Simulation summary

PBE+D3(BJ) predicts that Ca2O [R-3m] (at the lattice parameters of Ca2N) has an electronic DOS in a window of about ±0.2 eV centered on the Fermi energy of 0.461 states/eV per atom and a ⟨vF⟩ of 2.816 10⁵ m/s. DFT (PBE) gives NbZrCN [R3m] (pressure: 10 GPa) an electronic DOS in a window of about ±0.2 eV centered on the Fermi energy of 0.324 states/eV per atom and a ⟨vF⟩ of 6.762 10⁵ m/s. LAK gives phi-AgIn2 (remark: doubtful: the k-mesh, or the interpolation on it, may be too coarse) an electronic DOS in a window of about ±0.2 eV centered on the Fermi energy of 0.374 states/eV per atom. DFT (PBE) gives hexagonal MnCoGe [P63/mmc] (+2.4% biaxial strain in the (0001) plane, other dimensions held) an electronic DOS in a window of about ±0.2 eV centered on the Fermi energy of 0.758 states/eV per atom, an electron spin polarization in an energy window around EF of -7.95 %, a largest local magnetic moment (spin contribution) of 2.862 μ_B, an elastic strain energy of 17.96 meV/atom and an average in-plane stress (σxx + σyy)/2 (tensile > 0) of 9.293 GPa. In experiments on MnCoGe (hexagonal Ni2In-type, P63/mmc), the ordered moment is 2.4 μB (for Mn, NMR). RPBE gives ReRu [P3m1] an electronic DOS in a window of about ±0.2 eV centered on the Fermi energy of 0.761 states/eV per atom. r²SCAN+rVV10 predicts that Mn2AsBr [R3m] has an electronic DOS in a window of about ±0.2 eV centered on the Fermi energy of 0.357 states/eV per atom, a ⟨vF⟩ of 3.758 10⁵ m/s and a largest local magnetic moment (spin contribution) of 3.764 μ_B. DFT (PBE) predicts that CdSiAs2 [R3m] has an electronic DOS in a window of about ±0.2 eV centered on the Fermi energy of 0.290 states/eV per atom. DFT (r2SCAN) gives Na4MnN2S [P4/mmm] (at 1.5 GPa) an electronic DOS in a window of about ±0.2 eV centered on the Fermi energy of 0.235 states/eV per atom. DFT (PBE) gives ScGaO3 [Pm-3m] an electronic DOS in a window of about ±0.2 eV centered on the Fermi energy of 1.014 states/eV per atom. DFT (PBEsol) gives Ta3Nb2C5 [R-3m] (+2% uniaxial strain along [11-20]) an electronic DOS in a window of about ±0.2 eV centered on the Fermi energy of 0.338 states/eV per atom, an elastic strain energy of 6.901 meV/atom and a stress along the uniaxial loading direction (positive for tension) of 9.745 GPa. DFT (PBEsol) gives Sr2RuTaO6 [P4/mmm] an electronic DOS in a window of about ±0.2 eV centered on the Fermi energy of 0.278 states/eV per atom, an electron spin polarization in an energy window around EF of -31.38 % and a largest local magnetic moment (spin contribution) of 0.754 μ_B. TPSS predicts that HfNbGe2Si2 [C2] has an electronic DOS in a window of about ±0.2 eV centered on the Fermi energy of 0.283 states/eV per atom. DFT (PBEsol) gives Co3Ag [Pmmm] ((001) biaxial strain, ε = +3%) an electronic DOS in a window of about ±0.2 eV centered on the Fermi energy of 1.086 states/eV per atom, a ⟨vF⟩ of 2.845 10⁵ m/s, an electron spin polarization in an energy window around EF of -72.02 %, a largest local magnetic moment (spin contribution) of 1.728 μ_B and an average in-plane stress (σxx + σyy)/2 (tensile > 0) of 8.384 GPa. DFT (r2SCAN) predicts that Hf2CN [C2/m] has an electronic DOS in a window of about ±0.2 eV centered on the Fermi energy of 0.212 states/eV per atom. DFT (PBEsol) predicts that GeZr2O6 [I4/mmm] (remark: doubtful) has an electronic DOS in a window of about ±0.2 eV centered on the Fermi energy of 0.017 states/eV per atom. DFT (PBEsol) predicts that KTi2CP [P4mm] ((110) biaxial strain, ε = -1.5%) (remark: doubtful) has an electronic DOS in a window of about ±0.2 eV centered on the Fermi energy of 0.325 states/eV per atom. rSCAN gives Al4N3P [P3m1] an electronic DOS in a window of about ±0.2 eV centered on the Fermi energy of 0.044 states/eV per atom. DFT (PBEsol) gives ordered Si0.5Ge0.25Sn0.25 [P3m1] ((11-20) biaxial strain, ε = +1.6%) an electronic DOS in a window of about ±0.2 eV centered on the Fermi energy of 0.216 states/eV per atom, an elastic strain energy of 4.233 meV/atom and an average in-plane stress (σxx + σyy)/2 (tensile > 0) of 1.855 GPa. DFT (r2SCAN) predicts that VGeSi [F222] ((010) biaxial strain, ε = +2.4%) has an electronic DOS in a window of about ±0.2 eV centered on the Fermi energy of 0.653 states/eV per atom. vdW-DF-cx predicts that ZnSiSb2 [P3m1] (+3.6% uniaxial strain along [0001]) has an electronic DOS in a window of about ±0.2 eV centered on the Fermi energy of 0.312 states/eV per atom. DFT (PBE) predicts that δ-AuSn [P6_3/mmc] has an electronic DOS in a window of about ±0.2 eV centered on the Fermi energy of 0.333 states/eV per atom and a ⟨vF⟩ of 11.33 10⁵ m/s. DFT (PBE) gives CoCuSn2 [P-6m2] an electronic DOS in a window of about ±0.2 eV centered on the Fermi energy of 0.772 states/eV per atom. DFT (PBE) gives TiAl4 [R-3m] an electronic DOS in a window of about ±0.2 eV centered on the Fermi energy of 0.575 states/eV per atom, a direction-averaged Drude plasma frequency of 5.916 eV, an in-plane Drude plasma frequency of 6.863 eV, a Drude ħω_p (c-axis component) of 3.285 eV, a bulk resistivity × MFP, directional mean of 10.28 10⁻¹⁶ Ω m² and a (ρλ)_ab of 7.935 10⁻¹⁶ Ω m². DFT (PBE) gives Cu3Ni [Pm-3m] an electronic DOS in a window of about ±0.2 eV centered on the Fermi energy of 0.544 states/eV per atom, a ⟨vF⟩ of 4.680 10⁵ m/s, a Hill shear modulus of 51.77 GPa, a modulus of elasticity (Hill average) of 139.6 GPa, a c11 of 187.4 GPa and a c12 of 137.1 GPa. DFT (r2SCAN) gives R8 Ge an electronic DOS in a window of about ±0.2 eV centered on the Fermi energy of 0.069 states/eV per atom and an E − E(P63/mmc) of 166.0 meV/atom. rVV10 predicts that YSnPBr [R3m] (at the lattice parameters of LuSnPBr) has an electronic DOS in a window of about ±0.2 eV centered on the Fermi energy of 0.957 states/eV per atom and a ⟨vF⟩ of 1.922 10⁵ m/s. DFT-LDA gives Hg3Sb [Pmm2] (at the lattice parameters of Ag3Sb) an electronic DOS in a window of about ±0.2 eV centered on the Fermi energy of 0.406 states/eV per atom. DFT (PBE) predicts that ordered PdIn0.5Al1.5 [Fmm2] ((100) biaxial strain, ε = -2%) has an electronic DOS in a window of about ±0.2 eV centered on the Fermi energy of 0.390 states/eV per atom. DFT (PBEsol) gives TaTi4C5 [R-3m] (-1.5% uniaxial strain parallel to [0001]) an electronic DOS in a window of about ±0.2 eV centered on the Fermi energy of 0.217 states/eV per atom, an elastic strain energy of 3.329 meV/atom and a stress along the uniaxial loading direction (positive for tension) of -6.829 GPa. WC gives LaRuFe2O6 [R3] an electronic DOS in a window of about ±0.2 eV centered on the Fermi energy of 0.486 states/eV per atom, an electron spin polarization in an energy window around EF of -87.00 % and a largest local magnetic moment (spin contribution) of 3.389 μ_B. DFT-LDA predicts that GePbCSn [P3m1] has an electronic DOS in a window of about ±0.2 eV centered on the Fermi energy of 0.308 states/eV per atom. DFT (PBEsol) gives Zn2LaTaN4 [I-4m2] an electronic DOS in a window of about ±0.2 eV centered on the Fermi energy of 0.029 states/eV per atom.